Calculated properties

## Ag₂CoSn in Fm3̄m, No. 225
DFT-PBEsol results
volume: 16.5 Å³ per atom

## ScVC2 in R-3m, +0.75% biaxial strain in the (0001) plane
DFT-PBE results
volume: 10.6 Å³ per atom

## Mg₂CuO₂Cl₂ in I4/mmm, No. 139
rev-vdW-DF2 results
volume: 15.0 Å³ per atom

## AgAl in R-3m
SevenNet-0 (machine-learned potential) results
volume: 17.0 Å³ per atom

## VGeGa in Fdd2, No. 43
DFT-PBEsol results
volume: 14.3 Å³ per atom

## TlAlSSe in R3m, No. 160, +0.75% biaxial strain in the (0001) plane
optB88-vdW results
volume: 23.2 Å³ per atom

## BaSrPt2O6 in P-6m2, at 5 GPa
DFT-PBEsol results
volume: 13.8 Å³ per atom

## B2 ZrRu in Pm-3m, -2.4% biaxial strain in the (001) plane
DFT (LDA) results
volume: 16.1 Å³ per atom
expt.: unstrained ZrRu (Pm-3m): volume = 17.21 Å³/atom (diffraction)

## InAlPSb in P3m1, +1.5% biaxial strain in the (11-20) plane
PET-OMAD-S (machine-learned potential) results
volume: 27.6 Å³ per atom

## ZrTiS₄ in P2₁/m, No. 11
SevenNet-l3i5 (machine-learned potential) results
volume: 19.4 Å³ per atom

## ZrTaNb₄N₆ in P3m1, No. 156, -0.75% biaxial strain in the (0001) plane
DFT-PBEsol results
volume: 10.5 Å³ per atom

## LiBaTiH₆ in F4̄3m, No. 216
PET-OMat-S (machine-learned potential) results
volume: 14.0 Å³ per atom